Computed values

cubic Ga4 Mn1 (space group Im-3m, #229); PBE; unit-cell edge length a: 5.616 Å; ρ_calc: 6.260 g/cc; mean nearest-neighbour distance: 2.432 Å; distance from manganese to the closest atom in its first coordination shell: 2.432 Å; distance from manganese to the furthest atom in its first coordination sphere: 2.432 Å [measured: a = 5.596 Å (cubic PtHg4 type, 300 K, powder X-ray diffraction)]
orthorhombic Mo1 Nb1 Se8 W2 (space group Pmm2, #25); GFN1-xTB (tight binding); atomic volume: 18.7 Å3/atom
tetragonal K1 La1 O4 Zr1 (space group P4/nmm, #129); PBEsol (remark: without LO-TO splitting); ω_max(Γ): 754 1/cm
γ-Nb4N3 (space group I4/mmm), +2% biaxial strain in the (001) plane; PBEsol; εzz (z normal to the (001) plane): -0.877 %
B1 indium(III) nitride; PBE; atomic volume: 13.1 Å3/atom [measured: InN (P63mc): volume = 15.39 Å³/atom (diffraction)]
trigonal Cd2 Mg1 S2 Se1 (space group P3m1, #156), -1.6% (11-20) biaxial strain; HSE06@PBE; calculated bandgap energy: 1.98 eV
Re3Co5 (space group Pmm2); PBEsol; atomic volume: 12.0 Å3/atom
ReMn2Si (space group Fm-3m); PET-OMat-S (machine-learned potential); atomic volume: 11.9 Å3/atom